DFT results

According to rSCAN, LaYCu₂O₄ (P2/m) (remark: doubtful) has a harmonic average of the effective mass of holes over crystal directions of 1.957 m₀. At the Vashishta (force field) level, 2H-carborundum (P6₃mc) (-2.4% uniaxial deformation along [0001]) shows an energy difference ΔE with respect to the unstrained lattice of 5.274 meV/atom and a σ_uniaxial (tensile > 0) of -6.705 GPa. At the EAM (force field) level, D022 titanium trialuminide (under biaxial strain of +1.5% in the (001) plane, other dimensions fixed) (remark: doubtful: it relaxed to a cell whose proportions differ from the given one's by over 8%; without LO-TO splitting) shows a highest Γ-point phonon frequency of 363 1/cm. According to GGA-PBE, BN (boron nitride) (Fm-3m) has an atomic volume of 5.4 Å³/atom. In the lab, BN (F-43m) shows a volume of 5.91 Å³/atom (diffraction).